With DFT (LDA), we obtain for Li3PS4(100) surface [I-42m] (8.4 Å slab) an ionization energy of 5.60 eV.

Calculations on Ga3AlAs4 [Cm] with DFT (LDA) yield a unit-cell parameter a of 14.78 angstrom, a b-axis lattice constant of 3.975 angstrom, a unit-cell parameter c of 6.871 angstrom, a mass per unit volume of 4.981 g cm⁻³, a mean nearest-neighbour distance of 2.435 angstrom and an angle between the a and c axes of the conventional cell of 117.7 degrees.

With DFT-PBEsol, we obtain for W2MoS6O3 [Cmmm] a mass per unit volume of 4.309 g cm⁻³, a mean nearest-neighbour distance of 2.114 angstrom, a unit-cell parameter a of 9.112 angstrom, a b-axis lattice constant of 15.79 angstrom, a unit-cell parameter c of 3.770 angstrom and an average distance from O to its 2 nearest neighbors of 1.885 angstrom.

With DFT-HSE06, we obtain for a sheet of MoS2 an EA of 3.92 eV.

With SevenNet-0 (machine-learned potential), we obtain for NaSrP [P-62m] a mean atomic volume of 25.6 A^3/atom.

With DFT-PBE, we obtain for Se substituting for P (next to 3 Mn and 6 Ni) in MnNiP [P-62m] (16.7% Se) an electronic DOS in a window of about ±0.4 eV centered on the Fermi energy of 0.678 states/eV per atom, a spin polarization near the Fermi level of -39.03 %, a total spin moment ms of the cell of 13.39 Bohr magnetons and a max. atomic spin moment ms of 2.225 Bohr magnetons.

Calculations on L12 Fe3Pt(111) surface (8.5 Å slab) with DFT-PBE (remark: doubtful) yield an electronic DOS in a window of about ±0.2 eV centered on the Fermi energy of 1.208 states/eV per atom.

Calculations on the (111) surface of Nb3Sn [Pm-3m] (9.6 Å film) with DFT-PBEsol yield a workfunction of 4.63 eV.

Calculations on a neutral Al vacancy in Ga2AlPSb2 [P3m1] (24-atom cell, from the pure elements) with DFT-PBEsol yield a defect formation enthalpy ΔHf of 1.81 eV.

Calculations on fcc Ni(111) surface (4.0 Å slab) with DFT-PBE yield an electronic DOS in a window of about ±0.2 eV centered on the Fermi energy of 1.738 states/eV per atom, a spin polarization near the Fermi level of -79.54 % and a max. atomic spin moment ms of 0.711 Bohr magnetons.

Calculations on Cd3SSe2(100) surface [Imm2] (6.5 Å slab) with HSE06@PBE yield a calculated minimum direct band gap of 2.374 eV.

Calculations on a neutral Fe-on-Co antisite in MnFeCoGa [F-43m] (32-atom cell, from the pure elements) with DFT-PBEsol (remark: doubtful) yield a defect formation enthalpy ΔHf of 0.16 eV.

Calculations on the (001) surface of strontianite (SrCO3) [Pnma] (8.5 Å slab) with DFT-PBE (remark: doubtful) yield an EA of 0.98 eV.

Calculations on InGaO3(0001) surface [R-3] (19.1 Å slab) with HSE06@PBE yield a calculated minimum direct band gap of 3.000 eV. As measured, bulk InGaO3 (β-Ga2O3 type, C2/m) has a band gap of 3.3 eV (approximate).

With rSCAN, we obtain for a neutral Al-site vacancy (VAl) in beta-LiAl (supercell of 32 atoms, under aluminum-rich conditions) (remark: doubtful: it includes the strain energy of another functional's geometry) a defect formation enthalpy ΔHf of 1.00 eV.

Calculations on the (010) surface of GeSi2N4 [P21/m] (5.9 Å film) with DFT-PBEsol yield an EA of 4.55 eV.

Calculations on WReSe4 [Cm] with PBE+D3(BJ) yield an electronic DOS in a window of about ±0.2 eV centered on the Fermi energy of 0.386 states/eV per atom.

With optB88-vdW, we obtain for MnGa4 [Im-3m] an electronic DOS in a window of about ±0.4 eV centered on the Fermi energy of 0.372 states/eV per atom and a max. atomic spin moment ms of 1.131 Bohr magnetons. Measurements on it find an ordered moment of 0.8 μB (cubic PtHg4 type, for Mn, 1.5 K, neutron powder diffraction).

With RPBE, we obtain for zinc-blende FeN(110) surface (4.4 Å slab) (remark: doubtful) a workfunction of 4.16 eV.

With DFT-PBE, we obtain for N on the O site (NO) (site 2 of 4) in BaSrTi2O6 [Amm2] (x_N = 8.33%) a unit-cell parameter a of 3.919 angstrom, a b-axis lattice constant of 7.920 angstrom, a unit-cell parameter c of 8.565 angstrom, a mean distance between the dopant and its 2 nearest neighbours of 1.996 angstrom and a relative change in volume per atom of 2.963 %.

Calculations on a neutral O-site vacancy (VO) (8-fold site) in K6MnO4 [P63mc] (calculated in a cell of 44 atoms) with WC yield a total spin moment ms of the cell of 20 Bohr magnetons and a max. atomic spin moment ms of 4.135 Bohr magnetons.

Calculations on Sb on the S site (Sb_S) in VS2 [P-3m1] (x_Sb = 5.56%) with r²SCAN+rVV10 yield an electronic DOS in a window of about ±0.4 eV centered on the Fermi energy of 0.575 states/eV per atom.

With DFT-PBE, we obtain for ordered In0.25Ga0.75As(010) surface [Cm] (8.3 Å slab) an EA of 3.92 eV.

With DFT-PBEsol, we obtain for PdAuSn8(010) surface [C222] (11.7 Å slab) a workfunction of 4.01 eV.

With DFT-PBEsol, we obtain for NaLiSi4N6 [Cm] a hole conductivity effective mass (directional harmonic mean) of 2.362 m_0, a GH of 116.8 GPa, an E_VRH of 286.4 GPa, a maximum zone-centre phonon frequency ω_max of the modelled cell of 1132 cm⁻¹, a mixing energy relative to NaSi2N3 and LiSi2N3 in the Cmc21 structure of 12.29 meV atom⁻¹ and a νH of 0.226.

Calculations on a (0001) slab of Al2O3 (≈13 Å thick, Al → In substitution at the outermost Al sites) with DFT-r2SCAN yield an ionization energy of 4.56 eV.

With DFT-PBEsol, we obtain for In2Ga2PSb3 [R3m] a formation energy of -0.11 eV atom⁻¹.

With PBE+D3, we obtain for CdIn2Se4(101) surface [I-42m] (5.2 Å slab) a calculated electronic band gap of 1.38 eV. In experiments on bulk CdIn2Se4 (phase not stated), the band gap is 1.55 eV (298 K).

Calculations on cubic GaP(110) surface (3.8 Å slab) with DFT-r2SCAN (remark: doubtful: it includes the strain energy of another functional's geometry) yield a surface energy of 0.71 J m-2. Experiment gives the (110) surface of GaP (F-43m) a surface energy of 1.9 J/m² (zinc-blende, (110) face).

With MACE-MPA-0+D3(BJ) (machine-learned potential), we obtain for ZnTiAs2S8 [C2] (remark: without LO-TO splitting) a highest-frequency Γ mode without LO–TO splitting of 392 cm⁻¹.

Calculations on Pt2SSe2Te [Pm] with DFT-r2SCAN yield an electronic DOS in a window of about ±0.4 eV centered on the Fermi energy of 0.237 states/eV per atom.

Calculations on GeSi2C2Sn(010) surface [Cm] (3.5 Å slab) with DFT-PBEsol (remark: doubtful: it includes the strain energy of another functional's geometry) yield a surface energy of 1.01 J m-2.